Calculated properties

When the (001) surface of Au3Ag2Zn2 in C2/m (18.9 Å film) is calculated with r2SCAN+D3(BJ)-ATM+SOC, the work function is 4.66 eV. We ran r²SCAN on trigonal KNiAu$_3$C$_6$N$_6$ in P312 (remark: doubtful: it relaxed to a cell whose proportions differ from the given one's by over 8%) and found that its largest spin moment on one atom is 1.703 μB. We ran r²SCAN on orthorhombic Nb$_6$Mo$_5$Cu in Immm and found that its calculated band gap is 0.00 eV. We ran HSE on Sc substituting for Ti in TiSiC2 in Pmc21 (1 in 8) (remark: doubtful: it includes the strain energy of another functional's geometry) and found that its substitution energy is 1.21 eV. When Ti at the Cr position (TiCr) in trigonal RbCdCrCl$_6$ in P312 (1-in-6 replacement) is calculated with HSE, the lattice constant a is 6.589 Å, the lattice constant c is 7.288 Å, the mean distance from the doped site to its 6 nearest neighbours is 2.439 Å and the change in volume per atom is 0.483 %. When the (100) face of tetragonal Rb$_2$NiCl$_5$ in I4mm (thickness t = 7.0 Å) is calculated with vdW-DF2, the electron affinity is 5.90 eV. When the (001) face of tetragonal Ni$_8$Te in I4/mmm (thickness t = 7.2 Å) is calculated with r²SCAN, the work function is 4.75 eV. When monoclinic MgHgZn$_2$S$_4$ in Cm is calculated with HSE, the bulk modulus is 65 GPa. When Sb at the Sn position (SbSn) in hexagonal PdAu$_6$Sn in P$\bar{6}$m2 (1-in-6 replacement) is calculated with r2SCAN+rVV10, the substitution energy is 0.52 eV. We ran r2SCAN+SOC on the (100) face of tetragonal BaPdP in I4$_1$md (thickness t = 10.9 Å) and found that its surface energy is 0.88 J/m². We ran r²SCAN on La5TlSe4 in I4/m and found that its density of states within about 0.4 eV of the Fermi level is 0.463 states/eV per atom. When Rh at the Si position (RhSi) (next to 4 Hf and 4 Si) in monoclinic hafnium disilicide in C2/c (1-in-20 replacement) is calculated with GGA-PBEsol, the density of states within about 0.4 eV of the Fermi level is 0.284 states/eV per atom. When a neutral vacant Si site (VSi) (site 7 of 7) in orthorhombic Si$_{11}$C in Pmm2 (48-atom simulation cell) is calculated with GGA-PBEsol, the mean outward shift of the defect site's first shell of neighbours is 0.158 Å and the largest shift of a host atom is 0.605 Å. We ran DD-RSH-CAM on B at the Ga position (BGa) in alpha-silver gallium oxide in R$\bar{3}$m (1-in-7 replacement) and found that its calculated widest gap near the Fermi level is 2.309 eV and its calculated gap between filled and empty levels is 2.309 eV. Experiment gives undoped AgGaO2 (R-3m) an optical gap of 2.4 eV (powder, optical onset). When the (001) face of tetragonal Ag$_5$Se$_4$ in I4/m (thickness t = 8.6 Å) is calculated with HSE, the work function is 5.62 eV. We ran r²SCAN on Hf substituting for Sc in Sc3RuAl3Sn2 in P-62m (1 in 9) and found that its lattice constant a is 6.966 Å, its lattice constant c is 4.178 Å, its mean distance from the doped site to its 11 nearest neighbours is 3.099 Å and its change in volume per atom is -0.353 %. When the (11$\bar{2}$0) face of hexagonal YHfPt$_4$Ga$_2$ in P$\bar{6}$m2 (thickness t = 4.3 Å) is calculated with HISS, the work function is 4.29 eV. We ran HSE on Ti at the vanadium position (Ti$_\text{V}$) in tetragonal MnV$_2$O$_4$ in I4$_1$/amd (1-in-8 replacement) (remark: not the ground state) and found that its density of states within about 0.4 eV of the Fermi level is 0.005 states/eV per atom, its net spin moment of the cell is 35 μB and its largest spin moment on one atom is 4.259 μB. We ran HSE on the (11$\bar{2}$0) face of rhombohedral SrTiSb$_2$ in R$\bar{3}$m (thickness t = 4.1 Å) and found that its calculated band gap is 1.30 eV. We ran HSEsol on the (100) face of tetragonal LaPdSb$_2$ in P4/nmm (thickness t = 4.5 Å) and found that its calculated band gap is 0.00 eV. We ran r²SCAN on orthorhombic FeCo$_3$Pt$_2$Ni$_6$ in Immm and found that its density of states within about 0.4 eV of the Fermi level is 0.813 states/eV per atom, its spin polarisation near the Fermi level is -64.81 %, its largest spin moment on one atom is 3.137 μB and its energy of mixing from FePt5Ni6 and FeCo5Ni6 in the Immm structure is 0.962 meV/atom. We ran GGA-PBEsol on C at the Ge position (CGe) in tetragonal ordered Ge$_{0.2}$Si$_{0.8}$ in I$\bar{4}$m2 (1-in-10 replacement) and found that its calculated widest gap near the Fermi level is 0.366 eV and its calculated gap between filled and empty levels is 0.366 eV. In experiments on Ge0.2Si0.8 (alloy, amorphous), the optical gap is 1.62 eV (film, hydrogenated (a-Si1-xGex:H), glow discharge). We ran HSE12 on the (010) surface of Sr2GaSbP in P21/m (8.8 Å film) (remark: doubtful: this k-mesh is coarse for a metal) and found that its ionization potential is 4.29 eV. When Bi4Te3SeS2 in Cm is calculated with DFT-LDA (remark: doubtful: it includes the strain energy of another functional's geometry), the energy of mixing from Bi2Te2S and Bi2Se2S in the C2/m structure is 3.736 meV/atom.